Calculations on Sc<sub>3</sub>Si<sub>2</sub>N<sub>3</sub>O<sub>4</sub> (space group I-4m2, no. 119) (at 10 GPa) with DFT (r2SCAN) yield a calculated energy band gap of 1.8 eV.
Calculations on Ge5Si (space group P3m1) (at 0.5 GPa) with DFT (PBEsol) yield a softest optical mode frequency at q = 0 (negative if unstable) of 54.41 1/cm.
With PET-OMat-S (machine-learned potential), we obtain for AuAsO2 (space group R-3m) a bulk modulus B of 104 GPa.
Calculations on SnGe3O8 (space group Cmmm) (-4.5% uniaxial strain along [001]) with r2SCAN+D3(BJ) yield a cell volume per atom of 10 Å³ per atom.
Calculations on the barium zirconium lead oxide Ba<sub>2</sub>ZrPbO<sub>6</sub> (space group P4/mmm, no. 123) with rSCAN (remark: doubtful) yield an orientationally averaged effective hole mass (harmonic average) of 0.586 mₑ.
With PW91, we obtain for the cobalt nickel silicide CoNiSi<sub>4</sub> (space group R-3m, no. 166) (-1.5% uniaxial strain along [0001]) a cell volume per atom of 13 Å³ per atom.
With DFT (r2SCAN), we obtain for GeC<sub>3</sub>O<sub>8</sub> (space group C2, no. 5) (remark: doubtful: it includes the strain energy of another functional's geometry) an enthalpy of formation of -1.1 eV/atom.
Calculations on Hf3ZrO8 (space group P1) (-1.5% biaxial strain in the (001) plane) with SCAN yield a calculated energy band gap of 4.7 eV.
With DFT (r2SCAN), we obtain for rock-salt KBr (at 2 GPa) an electron effective mass m* of 0.37 mₑ. Measurements on KBr (Fm-3m) at ambient pressure find an electron mass of 0.7 m_e (polaron mass, low temperature, cyclotron resonance).
Calculations on Sn<sub>2</sub>SbAsTe<sub>5</sub> (space group P3m1, no. 156) with optB88-vdW yield a calculated lowest direct band-gap energy E<sub>dir</sub> of 0.264 eV.
With DFT (r2SCAN), we obtain for Nb3Al3C5 (space group P63/mmc) (on the lattice of Hf3Al3C5) an average DOS within approximately ±0.4 eV of the Fermi level of 0.320 states/eV per atom.
With PW91, we obtain for the manganese molybdenum nitride MnMoN<sub>2</sub> (space group P-6m2, no. 187) (on the lattice of WMoN2) a net magnetization of 1.0 μ_B/atom.
Calculations on wurtzite LiF with DFT (PBE) yield an enthalpy of formation of -3.0 eV/atom. In experiments on LiF (Fm-3m), the formation enthalpy is -616 kJ/mol (298 K).
Calculations on the titanium vanadium oxide TiVO<sub>4</sub> (space group Cm, no. 8) (+3% uniaxial strain along [010]) with MACE-MPA-0 (machine-learned potential) yield a strain energy per atom of 5.423 meV/atom and a uniaxial stress σ (positive in tension) of 4.746 GPa.
Calculations on the zirconium titanium oxide ZrTiO<sub>4</sub> (space group I-4m2, no. 119) (+0.8% biaxial strain in the (001) plane) with DFT (PBE) yield a strain along the (001) plane normal of -1.029 %.
With PET-OMat-S+D3(BJ) (machine-learned potential), we obtain for a sheet of tungsten sulfide WS<sub>2</sub> (+3% biaxial strain in its plane) a strain energy per atom of 26.27 meV/atom and a mean normal membrane stress (tension positive) of 4.655 N/m.
With PBE+D3(BJ), we obtain for Al<sub>2</sub>SeS (space group P-6m2, no. 187) (+2.4% biaxial strain in the (0001) plane) (remark: without LO-TO splitting) a highest optical phonon frequency at Γ of 468 1/cm.
With DFT (r2SCAN), we obtain for Li2BiNbS6 (space group R-3) a calculated energy band gap of 0.0 eV.
Calculations on Hf<sub>4</sub>S<sub>7</sub>Se (space group P3m1, no. 156) with DFT (LDA) yield an electron effective mass m* of 0.49 mₑ.
With DFT (r2SCAN), we obtain for Ca4SnPbO8 (space group P2/m) (-1% biaxial strain in the (100) plane) a strain energy per atom of 2.426 meV/atom and a half-trace of the in-plane stress tensor (compression negative) of -2.654 GPa.
Calculations on HfSn2SiO8 (space group Pmmm) (-2% biaxial strain in the (001) plane) with DFT (PBEsol) yield an electron effective mass m* of 0.32 mₑ.
Calculations on GaAlNP (space group P3m1) (on the lattice of GaAlNAs) with DFT (PBE) yield a ⟨d<sub>NN</sub>⟩ of 2.124 Å and an average distance from the P site to its 4 nearest neighbors of 2.349 Å.
Calculations on Hg<sub>3</sub>STe<sub>2</sub> (space group P3m1, no. 156) with PET-OMAD-S (machine-learned potential) yield a bulk modulus B of 44 GPa.
Calculations on B1 ScN (+1.2% uniaxial strain along [110]) with DFT (LDA) yield a cell volume per atom of 11 Å³ per atom. Measurements on unstrained ScN (Fm-3m) find a volume of 10.94 Å³/atom (diffraction).
With rigid-ion Morse (force field), we obtain for the barium calcium titanium oxide BaCa<sub>2</sub>Ti<sub>3</sub>O<sub>9</sub> (space group Cmmm, no. 65) (at 4.5 GPa) a cell volume per atom of 12 Å³ per atom.
Calculations on the cadmium zinc telluride CdZnTe<sub>2</sub> (space group P3m1, no. 156) (at 6 GPa) with DFT (PBEsol) (remark: without LO-TO splitting) yield a highest optical phonon frequency at Γ of 207 1/cm.
With MS2, we obtain for Fe<sub>2</sub>Co<sub>5</sub>Ni intermetallic (space group P4/mmm, no. 123) (+2% uniaxial strain along [001]) a cell volume per atom of 11 Å³ per atom.
With PBE+D3(BJ), we obtain for In<sub>2</sub>PI (space group P3m1, no. 156) (at 3 GPa) a volumetric strain of -8.646 %.
With GLLB-SC, we obtain for Ge4S2SeTe (space group Pm) (+3% biaxial strain in the (001) plane) an electron effective mass m* of 0.30 mₑ.
Calculations on TiW intermetallic (space group Cmmm, no. 65) with EAM (force field) (remark: without LO-TO splitting) yield a highest optical phonon frequency at Γ of 285 1/cm.
Calculations on the tungsten selenide WSe<sub>2</sub> (space group P4<sub>2</sub>/mnm, no. 136) with DFT (r2SCAN) yield an enthalpy of formation of -0.1 eV/atom. In experiments on WSe2 (P63/mmc), the formation enthalpy is -185.5 kJ/mol (powder, 298.15 K, fluorine combustion calorimetry).
Calculations on Ti<sub>2</sub>NiAl<sub>5</sub> intermetallic (space group P2, no. 3) (at 8 GPa) with DFT (PBEsol) yield a cell volume per atom of 14 Å³ per atom.